First-principles data

At the PET-OMAD-S (machine-learned potential) level, ordered Na$_2$S$_{0.5}$Se$_{0.5}$ in R$\bar{3}$m, rhombohedral shows a mean lattice thermal conductivity at 300 K of 2.610 W/(m K), a lattice thermal conductivity across the c axis at 300 K of 2.708 W/(m K), a lattice thermal conductivity along the c axis at 300 K of 2.412 W/(m K) and a mean lattice thermal conductivity at 300 K with a single isotope of each element of 2.623 W/(m K).
At the r²SCAN+SOC level, ordered Zn$_{1.5}$Cd$_{0.5}$InPN$_4$ in P1, triclinic shows a volume of 12 Å³/atom.
At the DFT-LDA level, V$_5$Ni in Cmmm, orthorhombic (at a pressure of 6 GPa) shows a volume of 12 Å³/atom.
At the DFT (r2SCAN) level, Ag$_2$HgGeS$_3$Te in Cm, monoclinic (+3% (001) biaxial strain, out-of-plane dimension fixed) shows an energy relative to the unstrained cell of 13.09 meV/atom and a mean in-plane stress, positive in tension of 2.645 GPa.
According to PBEsol on HSE06 bands with spin–orbit coupling, 1T-HfS2 in P-3m1 (at 6 GPa) has an electron mobility at 300 K (mean over directions) of 45.24 cm²/(V s), an electron mobility at 300 K (in the basal plane) of 57.57 cm²/(V s), a hole mobility at 300 K (mean over directions) of 78.73 cm²/(V s), a hole mobility at 300 K (in the basal plane) of 42.72 cm²/(V s) and a hole mobility at 300 K (along c) of 150.7 cm²/(V s).
According to PET-OMat-S+D3(BJ) (machine-learned potential), boron thiophosphate in I222, orthorhombic has a volume of 21 Å³/atom. In the lab, it shows a volume of 22.15 Å³/atom (diffraction).
According to DFT (PBEsol), ordered IrAsTe$_{0.5}$Se$_{0.5}$ in P2$_1$, monoclinic has a mean electron mass of 0.67 m_e.
At the MS-PBEl level, LaCo$_2$Ge$_2$ in I4/mmm, tetragonal shows a theoretical band gap of 0.0 eV.
According to hybrid DFT (HSE06), Ca6AgAuIn4 in I4/mmm has an energy of formation of -0.5 eV/atom.
According to r²SCAN+rVV10, ordered Mg$_{0.75}$Zn$_{0.25}$Se$_{0.5}$Te$_{0.5}$ in Amm2, orthorhombic (remark: doubtful) has a hole mass (harmonic mean over directions) of 0.426 m_e.
At the DFT (PBEsol) level, Ga$_2$AlAsSb$_2$ in P3m1, trigonal (+2.25% [0001] uniaxial strain) shows a density of states within about 0.2 eV of the Fermi level of 0.035 states/eV per atom, an energy relative to the unstrained cell of 4.244 meV/atom and a uniaxial stress, positive in tension of 2.256 GPa.
At the hybrid DFT (HSE06) level, MgCdTe2 in P-4m2 (at 1 GPa) shows a volume of 34 Å³/atom.